DFT results

We ran PBEsol on CsBrF₆ in R-3 (uniaxial [0001] strain of -2.25%) (remark: without LO-TO splitting) and found that its highest zone-center phonon is 552 cm⁻¹. When unstrained CsBrF6 (R-3) is measured, the highest zone-centre phonon is 562 cm⁻¹ (powder, Raman).

We ran PET-OMat-S (machine-learned potential) on GaBAsSb in R3m (remark: without LO-TO splitting) and found that its highest zone-center phonon is 582 cm⁻¹.

We ran MACE-MPA-0 (machine-learned potential) on rutile-type FeF₂ ([110], [001] shear strain component = +3.38%) (remark: without LO-TO splitting) and found that its highest zone-center phonon is 397 cm⁻¹. In the lab, unstrained FeF2 (P42/mnm) shows a highest zone-centre phonon of 496 cm⁻¹ (polarized Raman scattering at room temperature).

When Zr₄Si₃Ge in P2/m is calculated with PET-OMAD-S (machine-learned potential) (remark: without LO-TO splitting), the highest zone-center phonon is 358 cm⁻¹.

When a 2D form of NbS₂ (same cell size and shape as VS₂) is calculated with PBEsol (remark: without LO-TO splitting), the highest zone-center phonon is 430 cm⁻¹.

When Sc₂ZnSiO₆ in P-6m2 is calculated with rigid-ion Morse (force field) (remark: without LO-TO splitting), the highest zone-center phonon is 985 cm⁻¹.

When CuAu-ordered GaAlN₂ (uniaxial [001] strain of -3%) is calculated with PBEsol (remark: without LO-TO splitting), the highest zone-center phonon is 689 cm⁻¹.

We ran PBE+D3(BJ) on 2H-WSe2 in P63/mmc (at 0.5 GPa) (remark: without LO-TO splitting) and found that its highest zone-center phonon is 307 cm⁻¹. As measured, WSe2 (P63/mmc) at ambient pressure has a highest zone-centre phonon of 310 cm⁻¹ (resonant Raman scattering).

We ran CHGNet 0.3.0 (machine-learned potential) on auricupride (AuCu₃) (uniaxial [001] strain of +3%) (remark: without LO-TO splitting) and found that its highest zone-center phonon is 184 cm⁻¹.

When Ga₂AlP₃ in I-4m2 (-1.6% (001) biaxial strain) is calculated with PET-MAD-S 1.6 (machine-learned potential) (remark: without LO-TO splitting), the highest zone-center phonon is 455 cm⁻¹.

When Cu₂InGaO₄ in P-3m1 is calculated with MACE-MPA-0 (machine-learned potential) (remark: without LO-TO splitting), the highest zone-center phonon is 658 cm⁻¹.

When ZrGeO₄ in I-4m2 is calculated with rigid-ion Morse (force field) (remark: doubtful: it relaxed to a cell whose proportions differ from the given one's by over 8%; without LO-TO splitting), the highest zone-center phonon is 981 cm⁻¹. Measurements on ZrGeO4 (I41/a) find a highest zone-centre phonon of 802 cm⁻¹ (powder, Raman spectroscopy).